{"formula": "Mg3Zn2CdTe6", "sg": "P31m, #157", "xc": "PET-OMat-S (machine-learned potential)", "ΔE_f [eV/atom]": -0.67}
{"formula": "Sr2ZrTiO6", "sg": "P4mm, #99", "xc": "DFT-r2SCAN", "ΔE_f [eV/atom]": -3.54}
{"formula": "m-ZrO2", "observed": "formation enthalpy -261.5 kcal/mol (monoclinic, 298 K)", "xc": "MACE-MPA-0+D3(BJ) (machine-learned potential)", "ΔE_f [eV/atom]": -3.59}
{"formula": "Al2TaNbO8", "sg": "Cm, #8", "xc": "DFT-PBEsol", "ΔE_f [eV/atom]": -2.72}
{"formula": "LuZrAu4", "sg": "C2/m, #12", "xc": "DFT-r2SCAN", "remark": "doubtful: it includes the strain energy of another functional's geometry", "ΔE_f [eV/atom]": -0.80}
{"formula": "RbK3Se2Br6Cl6", "sg": "R3m, #160", "xc": "PBE+D3", "remark": "doubtful: it includes the strain energy of another functional's geometry", "ΔE_f [eV/atom]": -1.47}
{"formula": "Nb2WMoS8", "sg": "Cm, #8", "xc": "SevenNet-l3i5 (machine-learned potential)", "remark": "doubtful: it includes the strain energy of another functional's geometry", "ΔE_f [eV/atom]": -0.90}
{"formula": "TiMoCo", "sg": "Ima2, #46", "xc": "DFT (LDA)", "remark": "doubtful: it includes the strain energy of another functional's geometry", "ΔE_f [eV/atom]": -0.23}
{"formula": "CoCrFeO4", "sg": "Imma, #74", "xc": "DFT-PBE", "remark": "not the ground state", "ΔE_f [eV/atom]": -1.36}
{"formula": "Cd4S2SeTe", "sg": "Cm, #8", "xc": "PET-OMat-S+D3(BJ) (machine-learned potential)", "ΔE_f [eV/atom]": -0.54}
{"formula": "Li2AgSn", "sg": "F-43m, #216", "xc": "DFT-PBEsol", "remark": "doubtful: it includes the strain energy of another functional's geometry", "ΔE_f [eV/atom]": -0.40}
{"formula": "GeBiSbTe4", "sg": "R3m", "case": "sheet, 1 layer", "xc": "rev-vdW-DF2", "ΔE_f [eV/atom]": -0.09}
{"formula": "Sc2Co2SnSi", "sg": "Fmm2, #42", "xc": "DFT-PBE", "ΔE_f [eV/atom]": -0.28}
{"formula": "Sr2HfZrO6", "sg": "I4/m, #87", "xc": "rSCAN", "remark": "doubtful: it includes the strain energy of another functional's geometry", "ΔE_f [eV/atom]": -3.69}
{"formula": "rutile-type IrO2", "observed": "formation enthalpy -241.5 kJ/mol (298 K)", "xc": "DFT-PBE", "remark": "doubtful: it includes the strain energy of another functional's geometry", "ΔE_f [eV/atom]": -0.82}
{"formula": "Pd4S", "sg": "P-421c, #114", "observed": "formation enthalpy -0.14 eV/atom (298 K, thermochemical tables)", "xc": "DFT-r2SCAN", "remark": "doubtful: it includes the strain energy of another functional's geometry", "ΔE_f [eV/atom]": -0.23}